compound & space group & system & functional & remark & electron work function [eV] & expt. \\
\hline
tetragonal NiPtSi$_2$(110) slab & P4mm, #99 & 9.2 Å thick & GGA-PBEsol & - & 4.92 & - \\
monoclinic PtCoSi$_2$(001) slab & P2$_1$, #4 & 14.1 Å thick & GGA-PBEsol & - & 5.04 & - \\
Hf2S2SeTe & Pm & sheet, 2 layers & LDA & doubtful & 5.22 & - \\
orthorhombic Zn$_2$CuNi(110) slab & Pmmm, #47 & 4.2 Å thick & vdW-DF-C09 & - & 4.25 & - \\
hexagonal CoRh(11$\bar{2}$0) slab & P$\bar{6}$m2, #187 & 6.5 Å thick & vdW-DF-cx & - & 4.28 & - \\
rhombohedral TaTiC$_2$(11$\bar{2}$0) slab & R$\bar{3}$m, #166 & 6.2 Å thick & r²SCAN & - & 3.94 & - \\
hexagonal Zn$_4$AuY(11$\bar{2}$0) slab & P6/mmm, #191 & 8.8 Å thick & GGA-PBEsol & - & 3.33 & - \\
tetragonal BiZnK(100) slab & P4/nmm, #129 & 9.4 Å thick & rSCAN & - & 3.10 & - \\
orthorhombic CoVSi(100) slab & Pnma, #62 & 8.9 Å thick & GGA-PBE & - & 4.83 & - \\
TaNiB2 & Pnma & (001) surface, 4.1 Å film & GGA-PBEsol & - & 4.96 & - \\
Pt$_2$Mo & - & slab cut parallel to the (001) plane, ~12 Å thick, outermost Pt replaced by Pd & GGA-PBEsol & - & 5.18 & - \\
trigonal AlWN$_2$(11$\bar{2}$0) slab & P3m1, #156 & 4.5 Å thick & r²SCAN & - & 3.28 & - \\
MnP-type platinum monosilicide(010) slab & - & 3.6 Å thick & GGA-PBE & - & 5.01 & PtSi (Pnma): work function 5.4 eV (300 K) \\
B1 zirconium mononitride(001) slab & - & 20.4 Å thick & GGA-PBEsol & - & 2.31 & ZrN (Fm-3m): work function 3.9 eV \\
tetragonal ordered Si$_{0.5}$Sn$_{0.25}$Ge$_{0.25}$(110) slab & P4/mmm, #123 & 10.9 Å thick & r²SCAN & - & 4.56 & - \\
Pd4ZnAl & Pmn21 & (100) surface, 8.1 Å film & GGA-PBEsol & - & 4.74 & - \\
HfCuGe & I4/mmm & (001) surface, 20.0 Å film & revPBE & - & 2.98 & - \\
hexagonal nickel monoaluminide(10$\bar{1}$1) slab & P6/mmm, #191 & 7.6 Å thick & LDA & - & 4.52 & NiAl (Pm-3m): work function 4.8 eV (single crystal, (110) face) \\
monoclinic Al$_2$Cu$_3$(001) slab & C2/m, #12 & 8.5 Å thick & PBE+D3(BJ) & - & 4.33 & - \\
rock-salt ScBi & Fm-3m & (110) surface, 14.7 Å film & GGA-PBE & - & 4.03 & - \\
MgAlB4 & Immm & (100) surface, 4.6 Å film & LDA & - & 4.92 & - \\
Ag & - & (111) film, about 9 Å thick, with Cu for the outermost Ag & WC & - & 4.62 & - \\
hexagonal ordered Hf$_{0.5}$Ti$_{0.5}$N(11$\bar{2}$0) slab & P$\bar{6}$m2, #187 & 4.5 Å thick & LDA & - & 3.93 & - \\
niobium subcarbide & - & slab cut parallel to the (100) plane, ~11 Å thick, outermost Nb replaced by W & GGA-PBEsol & - & 4.20 & - \\
MnPTe$_3$ & - & Ge dopant on a P site in a sheet, 1/6 substitution & r²SCAN & doubtful & 4.80 & - \\
orthorhombic Ti$_9$Se$_2$(010) slab & Pbam, #55 & 15.3 Å thick & GGA-PBEsol & - & 3.93 & - \\
tetragonal HfSi$_4$C$_5$(100) slab & I$\bar{4}$, #82 & 3.5 Å thick & MS2 & - & 4.41 & - \\
BiMoN3 & - & C substituting for N (1-fold site) in a sheet, 16.7% C & GGA-PBEsol & doubtful & 7.60 & - \\
rutile VO2 & P42/mnm & (100) surface, 11.3 Å film & GGA-PBEsol & - & 5.79 & VO2 (P21/c): work function 4.81 eV \\
tetragonal CuSnO$_2$ & P4mm, #99 & 2D sheet, 3-layer & PBE+D3(BJ) & doubtful & 4.93 & - \\
cubic SnAgLi$_2$(110) slab & F$\bar{4}$3m, #216 & 9.3 Å thick & GGA-PBE & - & 4.13 & - \\
rhombohedral graphite (C) & R-3m & sheet, 2 layers & HSE03 & doubtful & 4.32 & C (graphene, P63/mmc): work function 4.6 eV (monolayer) \\